BaCaO₆SrW (F-43m) by r²SCAN -> calculated minimum vertical band gap 3.296 eV
As<sub>5</sub>GaSc<sub>4</sub> (Imm2) by r²SCAN -> density ρ 3.809 g/cm^3, average distance from each atom to its closest neighbor 2.572 angstrom, lattice parameter a 4.193 angstrom, cell length b 21.40 angstrom, c-axis lattice parameter 6.065 angstrom, average distance from the Sc site to its 4 nearest neighbors 2.633 angstrom
PdPtTa<sub>2</sub> (Cmmm), +1.5% biaxial strain in the (001) plane, other dimensions held by GGA-PBEsol (remark: doubtful) -> E<sub>strained</sub> − E<sub>unstrained</sub> 12.89 meV/atom
BaCdGaPd (R3m) by PET-MAD-S 1.6 (machine-learned potential) -> lowest ω<sub>opt</sub>(Γ) (< 0 if imaginary) 67.11 cm-1
B<sub>6</sub>Hf<sub>2</sub>Si (P6/mmm) by LDA+SOC -> V/N 9 Å³ per atom
Bi<sub>4</sub>O<sub>7</sub> (P-1), -2% biaxial strain in the (001) plane by evGW0@r²SCAN -> calculated minimum vertical band gap 2.672 eV; vs observed: unstrained Bi4O7 (P-1): band gap = 1.82 eV (powder, UV-vis diffuse reflectance)
AlBGa<sub>2</sub>N<sub>4</sub> (R3m) by GGA-PBEsol (remark: without LO-TO splitting) -> highest phonon wavenumber at q = 0 (without LO–TO splitting) 1118 cm-1
AgBr<sub>3</sub>Cl<sub>3</sub>Na<sub>2</sub>Tl (P1) by GGA-PBEsol -> K<sub>0</sub> 26 GPa
S<sub>2</sub>Te<sub>2</sub>WZr (P3m1), on the lattice of TiWS2Te2 by r²SCAN -> electronic density of states near the Fermi level (within about 0.2 eV) 0.440 states/eV per atom
ZrCuIn (P63mc) by HSE -> electronic density of states near the Fermi level (within about 0.2 eV) 0.208 states/eV per atom, G<sub>VRH</sub> 66.55 GPa, aggregate Young's modulus Y (VRH) 165.3 GPa, elastic stiffness constant C<sub>11</sub> 197.0 GPa, elastic stiffness constant C<sub>12</sub> 78.09 GPa, elastic stiffness constant C<sub>13</sub> 64.08 GPa
Co<sub>2</sub>CuHf (P4/mmm), on the lattice of HfRh2Cu by r²SCAN -> net spin moment 0.2 μB/atom
Mn3PtP (P-4m2) by PBEsol+SOC -> net spin moment 0.0 μB/atom
Pb<sub>4</sub>SSe<sub>2</sub>Te (P4/mmm), -1% biaxial strain in the (001) plane by HSE -> calculated bandgap energy 0.5 eV
stannite-type CuInMn<sub>2</sub>Se<sub>4</sub>, -2.25% biaxial strain in the (001) plane, other dimensions held by SevenNet-0 (machine-learned potential) -> E<sub>strained</sub> − E<sub>unstrained</sub> 7.999 meV/atom, average in-plane stress (σ<sub>xx</sub> + σ<sub>yy</sub>)/2 (tensile > 0) -2.279 GPa
KRbSe (F-43m) by GGA-PBEsol -> static ε<sub>r</sub> 6
TaVPt6 (Cmmm), +2.4% biaxial strain in the (001) plane by GGA-PBEsol -> electronic density of states near the Fermi level (within about 0.2 eV) 0.629 states/eV per atom, near-E<sub>F</sub> spin polarization 19.82 %, largest single-site spin moment (m<sub>max</sub>) 0.768 Bohr magnetons, E<sub>strained</sub> − E<sub>unstrained</sub> 27.52 meV/atom, average in-plane stress (σ<sub>xx</sub> + σ<sub>yy</sub>)/2 (tensile > 0) 11.78 GPa
Pt<sub>3</sub>S<sub>4</sub>SeTe (Cm) by r²SCAN+D3(BJ) -> highest phonon frequency at q = 0 for the cell used in the calculation 339.5 cm-1, mixing energy relative to Pt<sub>3</sub>S<sub>4</sub>Te<sub>2</sub> and Pt<sub>3</sub>S<sub>4</sub>Se<sub>2</sub> in the C2/m structure 2.724 meV/atom
In3GaPSb3 (Pm), +4.5% shear strain between [001] and [010] by r²SCAN -> lowest ω<sub>opt</sub>(Γ) (< 0 if imaginary) 31.10 cm-1
Al<sub>2</sub>Fe (Fddd) by r²SCAN -> lattice parameter a 4.593 angstrom, cell length b 7.693 angstrom, c-axis lattice parameter 8.517 angstrom, density ρ 4.848 g/cm^3, average distance from each atom to its closest neighbor 2.489 angstrom, average distance between Al and its 10 nearest neighbours 2.570 angstrom
MoW (Cmme) by optPBE-vdW -> V/N 16 Å³ per atom
C<sub>2</sub>Ge<sub>2</sub>Pb<sub>3</sub>Sn (Pmm2), +1.6% biaxial strain in the (001) plane, other dimensions held by HSE -> electronic density of states near the Fermi level (within about 0.2 eV) 0.216 states/eV per atom, E<sub>strained</sub> − E<sub>unstrained</sub> 5.521 meV/atom, average in-plane stress (σ<sub>xx</sub> + σ<sub>yy</sub>)/2 (tensile > 0) 2.213 GPa
Ag<sub>3</sub>AlGaSr (P6<sub>3</sub>/mmc) by r²SCAN -> density ρ 6.787 g/cm^3, average distance from each atom to its closest neighbor 2.821 angstrom, lattice parameter a 5.786 angstrom, c-axis lattice parameter 8.572 angstrom, average distance between Ga and its 6 nearest neighbours 2.717 angstrom, average distance between Al and its 6 nearest neighbours 2.717 angstrom
HgNi (Pm-3m) by vdW-DF2 -> electronic density of states near the Fermi level (within about 0.2 eV) 0.732 states/eV per atom, Fermi velocity averaged over the Fermi surface 4.750 10⁵ m/s
InNi<sub>2</sub> (Fd-3m) by r²SCAN -> V/N 14 Å³ per atom; vs observed: InNi2 (P63/mmc): volume = 13.56 Å³/atom (diffraction)
vulcanite CuTe (Pmmn), +4.5% biaxial strain in the (001) plane, other dimensions held by HSE06+D3(BJ) -> Fermi velocity averaged over the Fermi surface 7.049 10⁵ m/s, E<sub>strained</sub> − E<sub>unstrained</sub> 31.75 meV/atom, average in-plane stress (σ<sub>xx</sub> + σ<sub>yy</sub>)/2 (tensile > 0) 4.918 GPa
Pb<sub>5</sub>SnTe<sub>6</sub> (C2/m), +2.25% biaxial strain in the (100) plane by GFN1-xTB (tight binding) (remark: without LO-TO splitting) -> highest phonon wavenumber at q = 0 (without LO–TO splitting) 168 cm-1
HfMo3Ga2C2 (P3m1) by GGA-PBEsol -> elastic stiffness constant C<sub>33</sub> 293.0 GPa, elastic stiffness constant C<sub>44</sub> 142.3 GPa, Poisson's ratio (Hill) 0.262, isotropic aggregate V<sub>P</sub> 5.981 km/s, speed of sound (shear waves, polycrystal) 3.395 km/s, Debye temperature from elastic wave velocities 470.4 K
Cs<sub>2</sub>PbSe<sub>4</sub>Zn<sub>2</sub> (C2/m) by GGA-PBEsol -> static ε<sub>r</sub> 17
D03 LaMg<sub>3</sub> by r²SCAN-L -> formation enthalpy -0.2 eV atom⁻¹; vs observed: formation enthalpy = -12.9 kcal/mol (298 K)
RuTa<sub>3</sub> (Fm-3m) by r²SCAN -> density ρ 16.09 g/cm^3, average distance from each atom to its closest neighbor 2.784 angstrom, lattice parameter a 6.430 angstrom, shortest Ru–X distance (X any atom) 2.784 angstrom
YScCu (P4/nmm) by rMS-RPBEl -> electronic density of states near the Fermi level (within about 0.2 eV) 1.238 states/eV per atom
CGa<sub>2</sub>NV<sub>4</sub> (P-3m1) by SCAN+rVV10 (remark: doubtful: it includes the strain energy of another functional's geometry) -> formation enthalpy -0.8 eV atom⁻¹